According to DFT-r2SCAN, tetragonal Ir3CuAl4 (P4/mmm, No. 123) has a volume per atom of 13.3 Å³/atom.
At the PET-MAD-S 1.6 (machine-learned potential) level, tetragonal Ag3PS4 (I-42m, No. 121) (-3% biaxial strain parallel to (001)) shows a volume per atom of 21.4 Å³/atom. As measured, unstrained Ag3PS4 (Pmn21) has a volume of 21.32 Å³/atom (diffraction).
At the DFT-PBEsol level, SrO (P63/mmc) (-2% biaxial strain in the (11-20) plane) shows a volume per atom of 16.2 Å³/atom. In the lab, unstrained SrO (Fm-3m) shows a volume of 14.99 Å³/atom (diffraction).
At the DFT-r2SCAN level, trigonal Ti3VC2P2 (P3m1, No. 156) shows a volume per atom of 12.2 Å³/atom.
At the DFT-PBEsol level, tetragonal ordered SrAu5Al0.5Ga0.5 (P-4m2, No. 115) (under uniaxial strain of -2% in the [001] direction) shows a volume per atom of 19.0 Å³/atom.
At the GFN1-xTB (tight binding) level, Si3Ge7 (I-4m2) (+1.6% uniaxial strain along [100]) shows a volume per atom of 23.7 Å³/atom.
According to BLYP, L12 TiPd3 (Pm-3m) has a volume per atom of 15.9 Å³/atom. Experiment gives it a volume of 13.94 Å³/atom (diffraction).
At the PET-OMAD-S+D3(BJ) (machine-learned potential) level, monoclinic C2HgN2Se2 (P21/c, No. 14) shows a volume per atom of 19.4 Å³/atom.
At the SG4 level, Nb2PdPtGe2 (Pmc21) shows a volume per atom of 15.6 Å³/atom.
At the SevenNet-0 (machine-learned potential) level, hexagonal Mn3Al (P63/mmc, No. 194) (remark: not the ground state) shows a volume per atom of 11.9 Å³/atom.
According to PET-OMat-S (machine-learned potential), orthorhombic SrCo2B2 (Fddd, No. 70) has a volume per atom of 13.1 Å³/atom.
According to OFR2, hexagonal Mg3GaN3 (P63/mmc, No. 194) has a volume per atom of 13.7 Å³/atom.